Calculated properties

Crystal; Symmetry; System; Theory; Remark; Magnetic moment per atom [Bohr magnetons per atom]; experiment
Sn3AsTe2; -; (110) surface slab, thickness ≈ 12 Å, indices referred to the ordered cell, Ti substituted for the outermost Sn; r²SCAN; -; 0.23; -
EuNiGe3; I4mm, no. 107; -; r²SCAN; -; 1.36; saturation moment per atom 1.4 μB (BaNiSn3-type tetragonal, single crystal, in a saturating field, 1.8 K, single-crystal magnetisation)
FeCoNi5Pt; Immm, no. 71; -; HISS; doubtful: the cell isn't fully relaxed; 1.25; -
LiTiFePt; F-43m, no. 216; -; r²SCAN+rVV10; doubtful; 0.30; -